Simulation summary

With r2SCAN+U, we obtain for Na3TiF6 (P21/c) a theoretical minimum direct energy gap of 2.07 eV.
Calculations on PbSb2Te4 (R-3m) with HSE06 hybrid DFT yield a theoretical minimum direct energy gap of 0.46 eV.
Calculations on Ca4HfO6 (R-3c) with HSE06 hybrid DFT yield a theoretical minimum direct energy gap of 5.47 eV.
As measured, KBe2(BO3)F2 (R32) has an optical gap of 8.45 eV (UV absorption edge). Calculations on KBBF (R-3c) with HSE06 hybrid DFT yield a theoretical minimum direct energy gap of 8.13 eV.
With r2SCANh, we obtain for Al2GeO5 (Cmcm) a theoretical minimum direct energy gap of 5.95 eV, a density of 4.39 g/cm3 and a formation energy with respect to competing phases of 61 meV atom⁻¹.
Calculations on double perovskite Sr2YSbO6 with HSE06 hybrid DFT yield a theoretical minimum direct energy gap of 5.92 eV, a theoretical band-gap energy (incl. SOC) of 5.86 eV, a density of 5.73 g/cm3 and a formation energy with respect to competing phases of -63 meV atom⁻¹.
Calculations on Cu2BeSiS4 (I-42m) with HSE06 hybrid DFT yield a theoretical minimum direct energy gap of 2.84 eV.
With HSE06 hybrid DFT, we obtain for Ag2CdSiTe3S (Cm) a theoretical minimum direct energy gap of 1.20 eV.
As measured, Ag2ZnGeS4 (phase not stated) has a band gap of 2.5 eV (powder). As measured, Ag2ZnGeS4 (tetragonal, I-42m) has a band gap of 2.5 eV. Calculations on Ag2ZnGeS4 (Pc) with HSE06 hybrid DFT yield a theoretical minimum direct energy gap of 2.28 eV and a theoretical band-gap energy (incl. SOC) of 2.27 eV.
Experimentally, Cd0.2Zn0.8Se (alloy, zincblende, F-43m) has a band gap of 2.37 eV (film, 300 K, spectroscopic ellipsometry). With HSE06 hybrid DFT, we obtain for ordered Cd0.2Zn0.8Se (I-4m2) a theoretical minimum direct energy gap of 2.06 eV, a density of 5.26 g/cm3 and a formation energy with respect to competing phases of 8 meV atom⁻¹.
With HSE06 hybrid DFT, we obtain for mullite-type Bi2Ga2Al2O9 a theoretical minimum direct energy gap of 4.16 eV, a density of 6.73 g/cm3 and a formation energy with respect to competing phases of -6 meV atom⁻¹.
Calculations on Sr4Nb2O9 (P63/m) with HSE06 hybrid DFT yield a theoretical minimum direct energy gap of 5.64 eV, a density of 4.81 g/cm3 and a formation energy with respect to competing phases of -21 meV atom⁻¹.